First-principles data

Formula; Symmetry; System; Functional; Remark; Result; experimental value
calcium indium sulfide (CaIn2S4); Fd-3m, No. 227; -; r²SCAN; -; cell volume per atom 24.8 Å³/atom; volume 22.33 Å³/atom (diffraction)
MgY2Au; P4/mmm; -; r²SCAN; -; cell volume per atom 25.1 Å³/atom; -
Ga2Sb2TeS3Se2; P1, No. 1; -; r²SCAN; doubtful; effective mass of electrons 0.36 m0; -
Ba2LaNbO6; R-3; -; vdW-DF; -; cell volume per atom 17.1 Å³/atom; Ba2LaNbO6 (C2/m): volume 15.61 Å³/atom (300 K, diffraction)
SrCa2Au; P4mm; -; BLYP; -; "DOS near EF (about ±0.2 eV) 0.846 states/eV per atom; mean Fermi velocity ⟨vF⟩ 3.616 10⁵ m/s; ħω_p (directional average) 3.542 eV; basal-plane Drude plasma energy ħω_p 3.457 eV; unscreened plasma frequency along c 3.707 eV; bulk resistivity × MFP, directional mean 20.43 10⁻¹⁶ Ω m²"; -
Zr2Te3SeCl4; Cm; +4.5% shear strain between [100] and [010]; r²SCAN; -; lowest optical-branch frequency at the BZ center (negative for an imaginary mode) 53.91 cm-1; -
diyttrium carbide electride; -; -; GGA-PBEsol; -; cell volume per atom 22.3 Å³/atom; volume 22.71 Å³/atom (diffraction)
SnZn2Zr2; Cmmm, No. 65; -; HSE; -; Debye temperature ΘD from the average sound velocity 364.7 K; -